Compound & Symmetry & Case & Functional & Remark & Result & observed \\
\hline
dittmarite-type KH2MnPO5 & - & (100) facet, film thickness 11.3 Å & GGA-PBEsol & not the ground state & magnetization M 0.50 μB per atom & - \\
Ba2Au3Si & Pmm2 & neutral O interstitial, 24-atom cell, from the pure elements & r2SCAN+rVV10 & - & formation energy -4.36 eV & - \\
Y3LuS3O4 & Amm2 & - & GGA-PBEsol & - & formation energy from the elements -2.98 eV atom⁻¹ & - \\
Y2Pt2Sn & P4/mbm & (100) facet, film thickness 3.8 Å & HSE & - & work function φ 3.35 eV & - \\
TiVO4 & Pca21 & Al replacing vanadium (Al_V), substitution level 1/8 & HSE & - & total spin magnetic moment of the cell 6 μB; highest spin moment of any atom 0.809 μB & - \\
Pt2Cu5Ge & Pbam & - & HSE & - & mean density of states in a window of roughly ±0.4 eV centred on E_F 0.261 states/eV per atom & - \\
YHBrI & - & neutral H vacancy defect (Vac_H) in a sheet, 36-atom simulation cell & r²SCAN & doubtful & conduction band minimum below the vacuum level 3.28 eV & - \\
Sn2Se3 & P-3m1 & sheet, 2 ML & optB88-vdW & - & mean density of states in a window of roughly ±0.2 eV centred on E_F 0.514 states/eV per atom & - \\
Fe3Co3Ni4 & P3m1 & - & HSE & - & mean density of states in a window of roughly ±0.4 eV centred on E_F 0.440 states/eV per atom; spin polarization near the Fermi level -49.85 %; highest spin moment of any atom 3.315 μB & - \\
AuSn2Bi & R3m & (11-20) facet, film thickness 6.4 Å & GGA-PBEsol & - & work function φ 4.05 eV & - \\
TiSiGe & Fdd2 & (010) surface, 8.6 Å film & WC & - & work function φ 3.61 eV & - \\
YPS & Pnma & Sr replacing Y (Sr_Y) (site 2 of 2), substitution level 1/16 & r²SCAN & - & unit-cell parameter a 5.416 Å; b 5.360 Å; c lattice constant 16.85 Å; ⟨d⟩ from the doped site to its 9 NNs 3.053 Å; ΔV_atom/V_atom 1.814 % & - \\
Y2GaSnGe & P21/m & Li replacing Ga (Li_Ga), substitution level 1/6 & GGA-PBEsol & - & mean density of states in a window of roughly ±0.4 eV centred on E_F 0.563 states/eV per atom & - \\
LiAlSe2 & Pna21 & - & revTPSS & - & calculated band gap 3.46 eV & band gap 3.6 eV (powder, optical band gap) \\
La3IrNi2Zn3 & P-62m & (10-10) facet, film thickness 18.5 Å & r²SCAN & - & surface energy γ 1.13 J/m2 & - \\
NaTmS2O8 & P21/m & (010) facet, film thickness 3.4 Å & HSE & - & calculated band gap 3.68 eV & - \\